Computed values

stannite Cu$_2$HgGeS$_4$ (I-42m, #121), uniaxial strain ∥ [100]: +1% by r2SCAN+D3(BJ)+SOC -> volume 19.5 Å³ per atom [measured: unstrained Cu2HgGeS4 (I-42m): volume 19.84 Å³/atom (diffraction)]
RhNi$_7$ (Fm-3m, #225), biaxial ε$_∥$ = -1.6%, (001) plane by r²SCAN -> volume 10.9 Å³ per atom
CO$_2$-III (Cmce, #64), uniaxial strain ∥ [100]: +1.2% by rev-vdW-DF2 -> volume 14.4 Å³ per atom [measured: unstrained CO2 (Pa-3): volume 14.82 Å³/atom (150 K, diffraction)]
AmO2 (I41/amd) by r²SCAN -> volume 17.0 Å³ per atom [measured: AmO2 (Fm-3m): volume 12.95 Å³/atom (diffraction)]
Zr$_3$NiO (Cmcm, #63), uniaxial strain ∥ [100]: -1% by GGA-PBEsol -> volume 15.6 Å³ per atom
Zr$_2$SnSSe$_5$ (Cm, #8) by r2SCAN+D3(BJ) (remark: doubtful) -> volume 25.7 Å³ per atom
Ni$_2$AgSn$_2$ (I4$_1$/amd, #141) by GGA-PBE -> volume 18.6 Å³ per atom
PbSbSe2I (#12) by r²SCAN -> volume 33.4 Å³ per atom
Zr6CuTe2 (P-62m) by HSE -> volume 21.3 Å³ per atom
MoRh$_2$Pt (Pmm2, #25) by vdW-DF-C09 -> volume 14.3 Å³ per atom
Ta$_5$Nb$_4$ (Fmmm, #69) by HSE -> volume 18.0 Å³ per atom
Rb$_3$RhClF$_5$ (Cm, #8) by HSE -> volume 25.2 Å³ per atom